DFT results

| crystal | symmetry | case | measured | functional | remark | volume per atom [Å^3/atom] |
|---|---|---|---|---|---|---|
| fcc platinum | - | - | volume 15.08 Å³/atom (diffraction) | PBEsol | - | 15.0 |
| Ag2Cu7 | P-31m | - | - | SevenNet-l3i5 (machine-learned potential) | - | 13.4 |
| Ni4Au3In3 | P2/m | - | - | BLYP | - | 18.0 |
| NbIr2Al3 | P4/mmm | - | - | PBEsol | - | 14.4 |
| C6H6O7 | P2_12_12_1 | P = 0.5 GPa | C6H6O7 (P212121) at ambient pressure: volume 9.64 Å³/atom (292 K, diffraction) | rVV10 | - | 9.1 |
| Ni4Ru3Al | Pmmm | - | - | r²SCAN | - | 12.0 |
| Y3TiCo8 | R3m | at 5 GPa | - | PBEsol | - | 13.2 |
| HgInGa4Se8 | P-42m | under biaxial strain of +1% in the (001) plane | - | PBEsol | - | 25.9 |
| Lu3AlO6 | Cmc2_1 | under biaxial strain of +1.2% in the (100) plane | - | PET-OMAD-S (machine-learned potential) | - | 12.6 |
| TaAg | Pm-3m | - | - | PBEsol | - | 17.2 |
| In2ZnSiO4 | C2/m | under biaxial strain of +3% in the (001) plane | - | PET-MAD-S 1.6 (machine-learned potential) | - | 12.6 |
| Cd3SbI3 | Pm | - | - | MACE-MPA-0 (machine-learned potential) | - | 43.5 |
| Mn2Co5 | R-3m | - | - | SevenNet-0 (machine-learned potential) | - | 10.8 |
| Ga4AlAs2Sb3 | Imm2 | under biaxial strain of +1% in the (100) plane | - | HSE06 | - | 26.8 |
| La4ZnCd2HgSi4 | C2 | P = 3 GPa | - | PET-OMAD-S (machine-learned potential) | - | 22.6 |
| KAg3HfTe4 | P-43m | - | - | PET-MAD-S 1.6 (machine-learned potential) | - | 35.5 |
| Na5HF4 | C2/m | - | - | r²SCAN | - | 12.2 |
| USi2 (uranium disilicide) | P6/mmm | - | USi2 (I41/amd): volume 18.14 Å³/atom (diffraction) | r²SCAN | doubtful: the cell's symmetry or starting geometry may have kept it from a lower structure | 16.2 |
| Ti2Pd2GaSb | Ama2 | - | - | HSE06 | - | 18.4 |
| Fe2Co2Cu5Au3 | Cm | under biaxial strain of -1% in the (001) plane | - | PBEsol | - | 12.7 |
| Mg3La3NiPd2 | P-62m | - | - | PBEsol | - | 22.6 |
| Pt8Li | I4/mmm | - | - | HISS | - | 14.5 |
| Zr3HfSe2Te6 | P2/m | under biaxial strain of +2.4% in the (010) plane | - | r2SCAN+rVV10 | - | 31.2 |
| Cd3ZnS2Te2 | P3m1 | - | - | SevenNet-0 (machine-learned potential) | - | 29.5 |
| BaSr2Cu4 | Immm | - | - | HISS | - | 28.3 |
| Cu6SbVTe8 | P-4m2 | - | - | MACE-MPA-0 (machine-learned potential) | - | 25.8 |
| WHfO4 | P4/nbm | - | - | CHGNet 0.3.0 (machine-learned potential) | - | 11.2 |
| KHSe | P2_1/m | - | - | PBE0 | doubtful: it relaxed to a cell whose proportions differ from the given one's by over 8% | 26.4 |
| Mg2CdGe4O7 | R3m | - | - | MACE-MPA-0 (machine-learned potential) | - | 16.5 |
| Eu3Sn2Se2Te3 | C2/m | - | - | PBEsol | - | 30.2 |
| PbSbSe2I | C2/m | at 3 GPa | - | PET-MAD-S 1.6+D3(BJ) (machine-learned potential) | - | 29.9 |
| PtZn7 | Fm-3m | - | - | vdW-DF3-opt2 | - | 14.0 |